Simulation summary

Formula; Space group; System; Method; Remark; Result; measured
AlGa3In2N6; Pm; -; DFT-HSE06; -; "computed widest gap in the density of states around E_F 1.669 eV; computed ε(lowest unoccupied) − ε(highest occupied) 1.669 eV"; -
Cd4MnTe5; I-4; -; DFT-HSE06; -; "computed widest gap in the density of states around E_F 1.648 eV; computed ε(lowest unoccupied) − ε(highest occupied) 1.648 eV; highest spin moment of any atom 4.436 μ_B"; Cd4MnTe5 (alloy, F-43m): band gap 1.72 eV (UV-visible-NIR absorption edge)
WMoS2Se2; P-6m2; neutral Mo-on-W antisite, 24-atom cell; GFN1-xTB (tight binding); doubtful: it relaxed to a cell whose proportions differ from the given one's by over 8%; "computed widest gap in the density of states around E_F 0.578 eV; computed ε(lowest unoccupied) − ε(highest occupied) 0.578 eV"; WMoS2Se2 (alloy, P63/mmc): optical gap 1.74 eV (nanostructure, UV-Vis absorbance)
ordered W0.5Mo0.5Se2; Pmma; Cl substituting for Se (next to 2 Mo and 1 W), on 1 of 16 sublattice sites; DFT (LDA); -; "computed widest gap in the density of states around E_F 0.591 eV; computed ε(lowest unoccupied) − ε(highest occupied) 0.000 eV"; W0.5Mo0.5Se2 (monolayer, P63/mmc): optical gap 1.63 eV (monolayer, 12 K, photoluminescence)
Mo4S3Te5; Pm; Se substituting for S (site 3 of 3), 1 in 6; optB88-vdW; -; "computed widest gap in the density of states around E_F 0.523 eV; computed ε(lowest unoccupied) − ε(highest occupied) 0.523 eV"; -
wurtzite AlN; P63mc; C substituting for N, 12.5% C; DFT-r2SCAN; -; "computed widest gap in the density of states around E_F 3.118 eV; computed ε(lowest unoccupied) − ε(highest occupied) 0.066 eV"; undoped AlN (hexagonal, P63mc): band gap 6.3 eV
Ca2F6Sr; I4/mmm; In substituting for Ca, 25% In doping; DFT (LDA); -; "computed widest gap in the density of states around E_F 3.494 eV; computed ε(lowest unoccupied) − ε(highest occupied) 0.000 eV"; -
KMgSb; P63mc; Ge substituting for Sb, on 1 of 8 sublattice sites; DFT-PBEsol; doubtful: the moment doesn't fit the electron count, so bands are partly filled on this k-mesh; "computed widest gap in the density of states around E_F 0.312 eV; computed ε(lowest unoccupied) − ε(highest occupied) 0.000 eV"; -
MgO3Zn2; P3m1; Mn substituting for Zn (site 1 of 4), on 1 of 12 sublattice sites; PBEsol0; doubtful; computed widest gap in the density of states around E_F 2.622 eV; MgO3Zn2 (alloy, P63mc): band gap 3.99 eV (film, optical transmission)
ordered Cd0.75Hg0.25Te; P-43m; S substituting for Te, on 1 of 16 sublattice sites; DFT-PBEsol; -; "computed widest gap in the density of states around E_F 0.215 eV; computed ε(lowest unoccupied) − ε(highest occupied) 0.215 eV"; Cd0.75Hg0.25Te (alloy, F-43m): optical gap 1.15 eV (film, electrodeposited as x = 0.72, annealed at 300 C with Hg loss, optical absorption)
ordered BiSbSe0.5S0.5Te2; -; 2D sheet; PBEsol+D3; -; "computed widest gap in the density of states around E_F 0.801 eV; computed ε(lowest unoccupied) − ε(highest occupied) 0.801 eV"; -
wollastonite-1A (calcium metasilicate); -; -; HSE06@PBE; -; "computed widest gap in the density of states around E_F 6.650 eV; computed ε(lowest unoccupied) − ε(highest occupied) 6.650 eV"; -
ordered MoSe0.25Te1.75; P3m1; -; rev-vdW-DF2; -; "computed widest gap in the density of states around E_F 0.456 eV; computed ε(lowest unoccupied) − ε(highest occupied) 0.456 eV"; -
Al3As2P; I-4m2; neutral vacant Al site (next to 4 As), 30-atom host supercell; B3LYP; -; "computed widest gap in the density of states around E_F 1.320 eV; computed ε(lowest unoccupied) − ε(highest occupied) 0.931 eV; cell spin magnetic moment 2.998 μ_B; highest spin moment of any atom 0.288 μ_B"; -
ordered Cd0.5Zn0.5O; P3m1; La substituting for Cd, on 1 of 9 sublattice sites; optB88-vdW; -; "computed widest gap in the density of states around E_F 0.289 eV; computed ε(lowest unoccupied) − ε(highest occupied) 0.000 eV"; -
Sb2SeTe2; -; 2D sheet; WC; -; "computed widest gap in the density of states around E_F 0.872 eV; computed ε(lowest unoccupied) − ε(highest occupied) 0.872 eV"; -